Calculated properties

crystal  space group  system  experiment  theory  remark  result
NaHSO<sub>4</sub>·H<sub>2</sub>O(010) surface  Cc, #9  -  -  r2SCAN+rVV10  -  surface energy γ 0.3 J/m²
DyMn<sub>2</sub>O<sub>5</sub>  Pbam, #55  -  -  r2SCAN+U  -  elastic shear modulus 92 GPa; modulus of elasticity 235 GPa
SrGa<sub>2</sub>B<sub>2</sub>O<sub>7</sub>  Cmcm, #63  -  -  r2SCAN  -  bulk modulus B<sub>0</sub> 92 GPa
AgHg<sub>2</sub>BS<sub>4</sub>  I-4, #82  -  -  r2SCAN+rVV10  -  enthalpy of formation -0.3 eV per atom
imiterite Ag<sub>2</sub>HgS<sub>2</sub>  -  -  -  r2SCAN+rVV10  -  bulk modulus B<sub>0</sub> 66 GPa
Cd4MnTe5  I-4  -  -  r2SCAN+rVV10  -  mean atomic volume 34 A^3/atom
KMg<sub>3</sub>Ga<sub>8</sub>(0001) surface  P3m1, #156  -  -  r2SCAN  on the first side of (0001), nearest to Ga and Mg  H<sub>2</sub> dissociation barrier starting from the gas-phase molecule at the r2SCAN level 0.569 eV; transition-state energy E<sub>TS</sub> for dissociative adsorption of H<sub>2</sub> (r²SCAN) 0.57 eV; adsorption energy ΔE<sub>ads</sub> of H<sub>2</sub> dissociated into neighboring fragments, calculated with r2SCAN -0.03 eV
ZrIrAl5  P4/mmm  -  -  r2SCAN  -  enthalpy of formation -0.7 eV per atom
SrRh2Ga2  Fddd  -  -  PBEsol  -  enthalpy of formation -0.7 eV per atom
LaY7Cr8Te8O48  P-1  (10-11) surface  -  r2SCAN+U  may be polar  surface energy γ 1.3 J/m²
hexagonal hafnium diboride(10-11) surface  -  -  -  RPBE  -  RPBE-calculated carbon adsorption energy ΔE_C* 1.99 eV
MgSiAsP  I2<sub>1</sub>2<sub>1</sub>2<sub>1</sub>, #24  point defect Cu<sub>i</sub>  -  a hydrogen-like model (on r2SCAN's band mass)  a hydrogen-like estimate  donor energy level below the bottom of the conduction band 0.04 eV; distance of the deepest charge transition level from the closer band edge 0.04 eV
YBiV2O8  I-4m2  -  Bi0.5Y0.5VO4 (alloy, I41/amd): band gap 2.7 eV (diffuse reflectance onset)  r2SCAN  -  theoretical band-gap energy 3.1 eV
B2 MnRh  -  -  MnRh (tetragonal CuAu (L1_0) type, P4/mmm): ordered moment 2.3 μB (for Mn, 77 K, neutron diffraction)  r2SCAN  the magnetic order is undecided  largest local moment 3.90 Bohr magnetons; magnetic polarization J 0.00 T; abs((N_↑ − N_↓)/(N_↑ + N_↓)) at E<sub>F</sub> 0.00 %; min(E<sub>non</sub>-FM) − E<sub>FM</sub> -1 meV per magnetic atom
Li3VO4  Pmn21  -  -  r2SCAN+rVV10  -  enthalpy of formation -2.6 eV per atom
thortveitite-type manganese(II) pyrophosphate  -  -  -  r2SCAN+U  -  elongation of the crystal's equilibrium form 1.303; flatness of the minimum-surface-energy crystal shape 1.26; fractional area of the dominant set of symmetry-equivalent faces on the Wulff polyhedron 66 %; mean surface energy of the equilibrium morphology 0.62 J/m²; formation energy of a 5-nanometer particle -2.396 eV per atom; Wulff shape sphericity Ψ 0.85
RbTiTaO<sub>5</sub>  Pnma, #62  -  -  HSE06  -  theoretical band-gap energy 4.8 eV
SrAuIn2  Cmcm  (170) surface  -  r2SCAN  -  vacuum work function 3.1 eV
MgPt<sub>2</sub>Si  Cmcm, #63  -  -  r2SCAN  -  bulk modulus B<sub>0</sub> 157 GPa
MgPdIn(110) surface  F-43m, #216  -  -  r2SCAN+rVV10  -  vacuum work function 4.1 eV
Ti<sub>16</sub>Sn<sub>8</sub>O<sub>47</sub>Te  Cm, #8  -  -  r2SCANh  -  enthalpy of formation -2.7 eV per atom
Tl<sub>2</sub>Ru<sub>2</sub>O<sub>7</sub>(110) surface  Fd-3m, #227  -  -  r2SCAN  -  surface energy γ 1.0 J/m²
CdZn<sub>4</sub>S<sub>5</sub>  I-4, #82  -  -  r2SCAN  -  D<sub>calc</sub> 4.31 g/cm³; E<sub>hull</sub> (compound itself excluded from the hull) 7 meV atom⁻¹; cohesive energy E<sub>c</sub> 3.10 eV per atom
monocalcium aluminate (CaAl<sub>2</sub>O<sub>4</sub>)  P2<sub>1</sub>/m, #11  -  CaAl2O4 (phase not stated): density 2.981 g/cm³ (298 K, monoclinic)  r2SCAN  -  D<sub>calc</sub> 3.63 g/cm³; E<sub>hull</sub> (compound itself excluded from the hull) -11 meV atom⁻¹; cohesive energy E<sub>c</sub> 6.27 eV per atom